Calculated properties

| crystal | space group | case | functional | remark | result | lab value |
|---|---|---|---|---|---|---|
| In<sub>2</sub>Te<sub>3</sub> | Imm2, orthorhombic | using the r2SCAN-rVV10 relaxed structure | B3LYP | - | calculated band gap 1.22 eV | In2Te3 (F-43m): band gap = 1.0 eV (298 K) |
| GeLi<sub>2</sub>O<sub>3</sub> | Cmc2<sub>1</sub>, orthorhombic | - | r²SCAN0 | - | high-frequency dielectric constant 2.69 | - |
| eulytine-type Bi<sub>4</sub>Ge<sub>3</sub>O<sub>12</sub> | - | - | r2SCAN | - | isotropic shear modulus 45.3 GPa; Young's modulus (isotropic average) 108 GPa; Poisson's ratio of a randomly oriented polycrystal 0.188; elastic stiffness c11 120 GPa; elastic stiffness c12 25.9 GPa; elastic stiffness c13 25.9 GPa | C11 = 115.8 GPa (single crystal, 298 K), C12 = 27 GPa (single crystal, 298 K) |
| Mg3(BO3)2 | Pnnm | - | PBE | - | cell length a 4.540 Å; cell length b 5.461 Å; length of lattice vector c 8.507 Å | a = 4.497, b = 5.398, c = 8.416 Å (diffraction, on the paper's own axes) |
| rocksalt BrRb | - | using the r2SCAN-rVV10 relaxed structure | AFQMC | - | cohesive energy E<sub>coh</sub> 3.14 eV per atom | cohesive energy = 139.3 kcal/mol |
| cubic Laves phase Ir<sub>2</sub>Lu | - | - | optB88-vdW | - | volume 17.7 A^3/atom | volume = 17.18 Å³/atom (diffraction) |
| naquite (FeSi) | - | - | RPBE | - | volume 11.2 A^3/atom | - |
| CdCl2-type Cl<sub>2</sub>Co | - | - | r²SCAN0 | in its own antiferromagnetic order | magnetic moment per atom 0.00 μB/atom | - |
| B4 OZn | - | - | PBE | - | volume 12.3 A^3/atom | volume = 11.80 Å³/atom (diffraction) |
| FeB-type YPt | Pnma | - | B3LYP | - | formation energy per atom -1.57 eV per atom | formation enthalpy = -208 kJ/mol (powder, direct synthesis calorimetry at 1473 K) |
| O<sub>21</sub>Se<sub>6</sub>Sr<sub>4</sub>V<sub>2</sub> | Fdd2, orthorhombic | - | RPBE | it relaxed far from the starting structure | volume 17.6 A^3/atom | volume = 14.90 Å³/atom (296 K, diffraction) |
| C15 HfZn<sub>2</sub> | - | - | RPBE | - | longitudinal velocity of sound 4.23 km/s; shear wave velocity 2.41 km/s; characteristic Debye temperature Θ 310 K | Debye temperature = 289 K (calorimetric, low-temperature thermal measurement) |